Simulation summary

Compound  Space group  System  Method  Ionization potential (semilocal DFT) [eV]  CBM depth below vacuum (semi-local functional) [eV]  experiment
matlockite (PbClF)  -  (001)-oriented surface  r2SCAN+rVV10  7.73  3.83  -
Al2TeSe  P-3m1  (0001) surface  r2SCAN+rVV10  4.89  3.79  -
PbBiReO₇ (0001) surface  P-3, No. 147  -  r2SCAN+rVV10  8.14  5.56  -
CdInIO₆ (10-10) surface  P321, No. 150  -  r2SCAN+rVV10  8.62  6.75  -
MgSO₃ (0001) surface  R-3, No. 148  -  r2SCAN+rVV10  6.43  1.41  -
defect chalcopyrite CdAl₂Te₄ (100) surface  I-4, No. 82  -  r2SCAN+rVV10  6.16  4.06  -
Bi2ZrO4Cl2  I4/mmm  (001) surface  r2SCAN+rVV10  7.33  4.51  -
Tl₂CuAlS₃ (20-3) surface  Cm, No. 8  -  r2SCAN+rVV10  4.37  3.77  -
CdSnP₂S₆ (0001) surface  P-31c, No. 163  -  DFT-r2SCAN  5.81  3.79  -
Li₈HgCd₃Cl₁₆ (001) surface  Pm, No. 6  -  r2SCAN+rVV10  8.39  5.95  -
chalcopyrite ZnSiP₂ (110) surface  -  -  r2SCAN+rVV10  5.63  4.18  -
Be₂Al₃As₃I₄ (001) surface  P-42₁m, No. 113  -  r2SCAN+rVV10  5.18  3.19  -
CuSbI (0001) surface  P-3m1, No. 164  -  r2SCAN+rVV10  4.74  3.57  -
alpha-MgCl₂ (10-14) surface  -  -  r2SCAN+rVV10  7.97  1.62  -
SiC  Pnnm  (010) surface  DFT-r2SCAN  5.81  3.09  SiC (cubic, F-43m): ionisation energy 7 eV (photoemission threshold); SiC (phase not stated): electron affinity 4 eV
Zr₂N₂ClF (0001) surface  P-3m1, No. 164  -  r2SCAN+rVV10  6.90  4.62  -
orthorhombic GeS (100) surface  -  -  r2SCAN+rVV10  5.04  3.68  GeS (Pnma): electron affinity 4.11 eV (photoemission ionisation energy minus band gap); GeS (orthorhombic (GeS-type, Pnma)): ionisation energy 5.7 eV (photoemission)
HgBe2F6  C2/c  (100) surface  r2SCAN+rVV10  9.89  6.16  -
zircon-type NbBO₄ (101) surface  -  -  r2SCAN+rVV10  7.33  4.19  -
γ-CsPbCl₃ (110) surface  -  -  r2SCAN+rVV10  5.55  2.82  CsPbCl3 (Pnma): ionisation energy 6.8 eV (film, UPS aligned with DFT DOS)
CsLiWO₄ (110) surface  F-43m, No. 216  against: GaAs  r2SCAN+rVV10  7.56  2.72  -
ZrS₂Cl₂ (001) surface  C2/m, No. 12  -  r2SCAN+rVV10  6.32  4.72  -
defect chalcopyrite CdGa₂Se₄ (110) surface  -  atoms: as cut  r2SCAN+rVV10  6.34  4.53  -
BeTiN₂ (0001) surface  P-3m1, No. 164  -  r2SCAN+rVV10  7.81  5.13  -